Calculated properties

We ran DFT-r2SCAN on Ba3Sn2 intermetallic in P43212 and found that its hole effective mass mh* in the (001) plane is 2.1 m0 and its hole mass parallel to the c-axis is 1.9 m0.

When Ni2InS3 in P-3m1 is calculated with DFT-r2SCAN, the ħω_p is 1.62 eV, the root-mean-square Fermi velocity is 2.79 ×10⁵ m/s, the interconnect figure of merit ρλ is 57.0 ×10⁻¹⁶ Ω m², the ωp,min is 1.56 eV, the maximum plasma energy ħω_p is 1.72 eV and the product of resistivity and electron mean free path along the most favourable axis is 55.5 ×10⁻¹⁶ Ω m².

When RhPdSn intermetallic in Pnma is calculated with DFT-r2SCAN, the cell volume per atom is 16.2 Å³/atom.

We ran r2SCAN shifted to the HSE06 gap on the cesium barium erbium oxide CsBaErO3 in Cmcm (remark: 4f levels left out) and found that its optical absorption edge at 1 μm⁻¹ (direct transitions only) is 5.04 eV, its theoretical onset energy in excess of the band gap Eg is 0.65 eV, its optical absorption edge at 10 μm⁻¹ (direct transitions only) is 5.70 eV, its direct absorption coefficient at 589 nm is 0.00 per μm and its photovoltaic efficiency limit of a 0.5 μm film from direct optical transitions is 0.0 %.

We ran DFT-r2SCAN on ScHfRu2 intermetallic in P4/mmm and found that its average QTAIM charge of Sc is 1.51 e, its average QTAIM charge of Hf is 1.53 e and its average QTAIM charge of Ru is -1.52 e.

We ran DFT-r2SCAN on the barium gallium iridium oxide Ba4GaIr2O10 in Cmc21 and found that its cell volume per atom is 14.8 Å³/atom.

When C6H8N10O11 in P-1 is calculated with r2SCAN+rVV10, the E_hull is 648 meV atom⁻¹, the crystal binding energy relative to isolated atoms is 4.30 eV/atom and the mass density is 1.93 g cm⁻³.

When Li4P2S6 in P-3m1 is calculated with DFT-HSE06, the theoretical band gap is 3.72 eV. Experimentally, Li4P2S6 (trigonal P321) has a band gap of 3.74 eV (powder, diffuse reflectance spectroscopy).

When the sodium neodymium ruthenium oxide NaNd2RuO6 in P21/c is calculated with DFT-r2SCAN, the average QTAIM charge of Na is 0.86 e, the average QTAIM charge of Nd is 2.22 e, the average QTAIM charge of Ru is 2.10 e and the average QTAIM charge of O is -1.23 e.

We ran DFT-r2SCAN on the lanthanum silver tantalum oxide LaAgTa2O7 in I-4m2 and found that its dE_g/dP is -72.2 meV/GPa, its theoretical derivative of the band gap with respect to ln V is 7.67 eV, its theoretical logarithmic volume derivative of the minimum direct bandgap is 7.64 eV and its bulk modulus (K) is 106 GPa.

We ran r2SCAN+rVV10 on the yttrium tin sulfide Y5SnS5 in C2/m and found that its modulus of rigidity (G) is 45.5 GPa, its E is 112 GPa, its Poisson ratio is 0.23, its mass density is 4.42 g cm⁻³, its bulk modulus (K) is 69.2 GPa and its A^U is 0.82.

When C6H11AlCl2O in P-1 is calculated with DFT-HSE06, the theoretical band gap is 7.34 eV.

We ran DFT-r2SCAN on CaTaRh2 intermetallic in P4/mmm and found that its elastic modulus c11 is 224 GPa, its elastic modulus c12 is 102 GPa, its elastic modulus c13 is 70.9 GPa, its elastic modulus c33 is 181 GPa, its elastic modulus c44 is 39.7 GPa and its elastic modulus c66 is 52.2 GPa.

We ran DFT-r2SCAN on the silver gold germanide AgAu6Ge in P4/mmm and found that its mean Bader atomic volume of silver is 15.2 Å^3, its mean Bader atomic volume of gold is 18.4 Å^3 and its mean Bader atomic volume of germanium is 15.3 Å^3.

We ran DFT-r2SCAN on ScAu5Zn4 intermetallic in P4/mmm and found that its nearest-neighbour bond length d(Au–Zn) is 2.73 Å and its nearest-neighbour bond length d(Sc–Au) is 2.90 Å.

We ran DFT-r2SCAN on MgNi6As3P in P-6m2 and found that its elastic modulus c11 is 230 GPa, its elastic modulus c12 is 142 GPa, its elastic modulus c13 is 118 GPa, its elastic modulus c33 is 229 GPa and its elastic modulus c44 is 36.8 GPa.

When C9H5O5Re in P-1 is calculated with DFT-HSE06, the theoretical minimum direct energy gap is 4.35 eV, the theoretical band gap with SOC is 4.21 eV and the theoretical minimum direct band gap with spin-orbit coupling is 4.27 eV.

When the rubidium lithium indium bromide Rb2LiInBr6 in Fm-3m is calculated with r2SCAN+rVV10, the electric field gradient Vzz at Rb is 0.00 ×10²¹ V/m², the electric field gradient Vzz at Li is 0.00 ×10²¹ V/m², the electric field gradient Vzz at In is 0.00 ×10²¹ V/m², the electric field gradient Vzz at Br is 26.5 ×10²¹ V/m², the ηQ(Br) is 0.00 and the magnitude of the Br quadrupole coupling constant is 198 MHz.

We ran r2SCAN shifted to the HSE06 gap on the barium strontium plutonium nitride BaSr3Pu2N6 in C2/m and found that its theoretical onset energy in excess of the band gap Eg is 0.02 eV, its optical absorption edge at 10 μm⁻¹ (direct transitions only) is 1.82 eV, its direct absorption coefficient at 589 nm is 7.6 per μm and its photovoltaic efficiency limit of a 0.5 μm film from direct optical transitions is 31.0 %.

We ran DFT-r2SCAN on Y8NiCu2 intermetallic in C2/m and found that its average QTAIM charge of Y is 1.03 e, its average QTAIM charge of Ni is -2.95 e and its average QTAIM charge of Cu is -2.63 e.

When Pd4La2AsP3 in P-4m2 is calculated with DFT-r2SCAN, the As 4s orbital occupancy per atom is 1.6, the occupied As 4s band centre relative to EF is -11.49 eV, the As 4p orbital occupancy per atom is 3.4, the occupied As 4p band centre relative to EF is -4.17 eV, the P 3p orbital occupancy per atom is 3.6 and the occupied P 3p band centre relative to EF is -3.93 eV.

We ran r2SCAN+rVV10 on C18H14ClNO2 in P21 and found that its E_hull is 287 meV atom⁻¹, its crystal binding energy relative to isolated atoms is 5.15 eV/atom and its mass density is 1.43 g cm⁻³.

We ran DFT-r2SCAN on CaCu in P21/m and found that its K0 is 40 GPa.

When the lithium chromium sulfide Li8CrS6 in P63cm is calculated with DFT-r2SCAN, the cell volume per atom is 17.8 Å³/atom.

When the francium palladium antimonide FrPd2Sb in Pmmn is calculated with r2SCAN+rVV10, the N(EF) with SOC is 0.43 per eV per atom.

We ran DFT-r2SCAN on Ni2La2GeSi in P4mm and found that its magnitude of the Ge quadrupole coupling constant is 9.38 MHz, its highest pure quadrupole resonance frequency of germanium is 1.56 MHz, its electric field gradient Vzz at Si is 0.53 ×10²¹ V/m² and its ηQ(Si) is 0.00.

We ran DFT-HSE06 on the barium indium antimonide BaIn2Sb4 in Pnma and found that its theoretical band gap is 0.56 eV. In the lab, BaIn2Sb4 (Pnma) shows a band gap of 0.1 eV (approximate).

When the strontium bismuth manganese sulfide Sr2BiMnS5 in Cmc21 is calculated with DFT-r2SCAN, the average QTAIM charge of Sr is 1.56 e, the average QTAIM charge of Bi is 1.33 e, the average QTAIM charge of Mn is 1.21 e and the average QTAIM charge of S is -1.13 e.

We ran DFT-r2SCAN on LaNiIn3 intermetallic in I4mm and found that its ħω_p is 4.50 eV, its root-mean-square Fermi velocity is 6.12 ×10⁵ m/s, its interconnect figure of merit ρλ is 15.3 ×10⁻¹⁶ Ω m², its ωp,min is 4.46 eV, its maximum plasma energy ħω_p is 4.51 eV and its product of resistivity and electron mean free path along the most favourable axis is 15.1 ×10⁻¹⁶ Ω m².

We ran DFT-r2SCAN on the potassium gadolinium beryllium fluoride KGdBeF6 in P21/m and found that its m*h,b is 7.5 m0 and its hole mass parallel to the c-axis is 12 m0.

We ran DFT-HSE06 on ZrFe2GeC in Cmcm and found that its theoretical band gap is 0.00 eV.

We ran DFT-r2SCAN on MgAg4Zn2 intermetallic in I4/mmm and found that its ħω_p is 7.36 eV, its root-mean-square Fermi velocity is 10.7 ×10⁵ m/s, its interconnect figure of merit ρλ is 10.4 ×10⁻¹⁶ Ω m², its ωp,min is 7.29 eV, its maximum plasma energy ħω_p is 7.40 eV and its product of resistivity and electron mean free path along the most favourable axis is 9.76 ×10⁻¹⁶ Ω m².